Calculated properties

Formula, Space group, Method, Bulk modulus [GPa], measured
Y23Ir20, R-3m, DFT (r2SCAN), 123, -
calcite-type indium borate, R-3c, DFT (r2SCAN), 174, bulk modulus 158 GPa (synchrotron powder XRD in a diamond anvil cell at room temperature)
ZnBeSi2N4, I-4, DFT (r2SCAN), 224, -
CuGeSiP3, Cc, DFT (r2SCAN), 97, -